Calculated properties

At the SevenNet-l3i5 (machine-learned potential) level, intermetallic PtCu6Al (space group No. 166) shows a softest optical mode frequency at q = 0 (negative if unstable) of 58.35 cm^-1.
At the SevenNet-0 (machine-learned potential) level, SrAg4SbBi (space group No. 160) shows a softest optical mode frequency at q = 0 (negative if unstable) of 33.84 cm^-1.
At the GGA-PBE level, the cadmium mercury magnesium selenide CdHgMg2Se4 (space group No. 25) (shear strain of +3% between the [010] and [100] directions) shows a softest optical mode frequency at q = 0 (negative if unstable) of 28.20 cm^-1.
At the PET-OMAD-S (machine-learned potential) level, In3GaSbP3 (space group R3m) (-1.5% biaxial strain in the (0001) plane, other dimensions held) shows a softest optical mode frequency at q = 0 (negative if unstable) of 45.82 cm^-1.
At the GGA-PBE level, the indium gold phosphide InAuP2 (space group No. 115) shows a softest optical mode frequency at q = 0 (negative if unstable) of 68.47 cm^-1.
According to PET-OMAD-S (machine-learned potential), a nanosheet of MoSSe (+4.8% in-plane biaxial strain) has a softest optical mode frequency at q = 0 (negative if unstable) of 114.7 cm^-1.
At the GGA-PBEsol level, SiGe (space group Pmma) (+3% biaxial strain in the (010) plane, other dimensions held) shows a softest optical mode frequency at q = 0 (negative if unstable) of 102.4 cm^-1.
According to MS2, a nanosheet of InBiPBr (+1% in-plane biaxial strain) has a softest optical mode frequency at q = 0 (negative if unstable) of 59.40 cm^-1.
At the GGA-PBE level, Y2ScBN4 (space group No. 139) shows a softest optical mode frequency at q = 0 (negative if unstable) of -487.8 cm^-1.
According to GGA-PBEsol, pyrite-type FeTe2 (space group Pa-3) has a softest optical mode frequency at q = 0 (negative if unstable) of 101.6 cm^-1.
According to PET-OMAD-S (machine-learned potential), the mercury zinc sulfide HgZn3S4 (space group No. 6) (biaxially strained by +1% in the (010) plane) has a softest optical mode frequency at q = 0 (negative if unstable) of 33.22 cm^-1.
According to PET-MAD-S 1.6 (machine-learned potential), Al4Sb2AsP (space group No. 111) has a softest optical mode frequency at q = 0 (negative if unstable) of 68.12 cm^-1.
At the r2SCAN meta-GGA level, ZnCdGaAl3O8 (space group No. 160) (+1.5% biaxial (0001) strain at constant perpendicular cell length) shows a softest optical mode frequency at q = 0 (negative if unstable) of 148.9 cm^-1.
According to GGA-PBEsol, LiCuS (space group F-43m) (at 8 GPa) has a softest optical mode frequency at q = 0 (negative if unstable) of 214.9 cm^-1 and a mean electronic dielectric constant ε∞ of 7.384.
According to GGA-PBEsol, the barium zirconium lead oxide Ba2ZrPbO6 (space group No. 123) has a softest optical mode frequency at q = 0 (negative if unstable) of 69.04 cm^-1.
At the MACE-MPA-0 (machine-learned potential) level, the zinc iron selenide ZnFe2Se4 (space group No. 227) shows a softest optical mode frequency at q = 0 (negative if unstable) of 76.76 cm^-1.
According to GFN1-xTB (tight binding), SnSi3C4 (space group Pmm2) has a softest optical mode frequency at q = 0 (negative if unstable) of 143.9 cm^-1.
At the GGA-PBE level, the zirconium niobium oxide ZrNb3O8 (space group No. 65) shows a softest optical mode frequency at q = 0 (negative if unstable) of -66.81 cm^-1.
At the PET-OMAD-S (machine-learned potential) level, intermetallic Rb2Mg5Sn3 (space group No. 139) shows a softest optical mode frequency at q = 0 (negative if unstable) of -30.13 cm^-1.
At the GGA-PBE level, BaSrF4 (space group P4/mmm) shows a softest optical mode frequency at q = 0 (negative if unstable) of 101.3 cm^-1, a mean electronic dielectric constant ε∞ of 2.281, a mean long-wavelength refractive index of 1.510 and a ne − no of 0.002.
According to GGA-PBEsol, Mg3Zn2CdS3Se3 (space group No. 157) (ε_[0001] = -2.4%, uniaxial) has a softest optical mode frequency at q = 0 (negative if unstable) of 60.04 cm^-1, a mean electronic dielectric constant ε∞ of 5.603 and a mean long-wavelength refractive index of 2.367.
According to GGA-PBEsol, Cu2InGaO4 (space group P-3m1) (+2.25% shear strain between [1-100] and [0001]) has a softest optical mode frequency at q = 0 (negative if unstable) of 41.22 cm^-1.
At the MACE-MPA-0 (machine-learned potential) level, Ge2ZrHfO6 (space group No. 38) shows a softest optical mode frequency at q = 0 (negative if unstable) of -233.2 cm^-1.
At the revPBE+D3(BJ) level, wurtzite AlSb (space group No. 186) (-2.25% [0001] uniaxial strain, lateral dimensions fixed) shows a softest optical mode frequency at q = 0 (negative if unstable) of 38.73 cm^-1.
At the DFT-LDA level, Ti2NiCu (space group P21/m) shows a softest optical mode frequency at q = 0 (negative if unstable) of 120.4 cm^-1.
According to GGA-PBEsol, the tungsten molybdenum nitride WMo3N4 (space group No. 10) has a softest optical mode frequency at q = 0 (negative if unstable) of -148.8 cm^-1.
According to RPBE, zinc-blende AlP (space group F-43m) (+2.25% biaxial strain in the (001) plane, other dimensions held) has a softest optical mode frequency at q = 0 (negative if unstable) of 397.3 cm^-1, a mean electronic dielectric constant ε∞ of 8.118, a mean long-wavelength refractive index of 2.849 and a ne − no of -0.021. As measured, unstrained AlP (F-43m) has an electronic permittivity of 7.54. As measured, unstrained AlP (zincblende, F-43m) has a refractive index of 3 (at 500 nm).
At the PBE+D4 level, c-BN (+2% biaxial (001) strain at constant perpendicular cell length) shows a softest optical mode frequency at q = 0 (negative if unstable) of 992.0 cm^-1 and a mean electronic dielectric constant ε∞ of 4.644. Experiment gives unstrained BN (F-43m) an electronic permittivity of 4.5.
At the SevenNet-l3i5 (machine-learned potential) level, Sr3Si2P4 (space group No. 15) shows a softest optical mode frequency at q = 0 (negative if unstable) of 59.06 cm^-1.
At the r2SCAN meta-GGA level, intermetallic PtAl2 (space group No. 139) (biaxially strained by -2% in the (001) plane) shows a softest optical mode frequency at q = 0 (negative if unstable) of 177.2 cm^-1.
According to SevenNet-l3i5 (machine-learned potential), Pb2GeSiO8 (space group No. 35) has a softest optical mode frequency at q = 0 (negative if unstable) of 74.86 cm^-1.
At the rVV10 level, GeBi2Te4 (space group No. 166) (pressure: 4 GPa) shows a softest optical mode frequency at q = 0 (negative if unstable) of 36.97 cm^-1.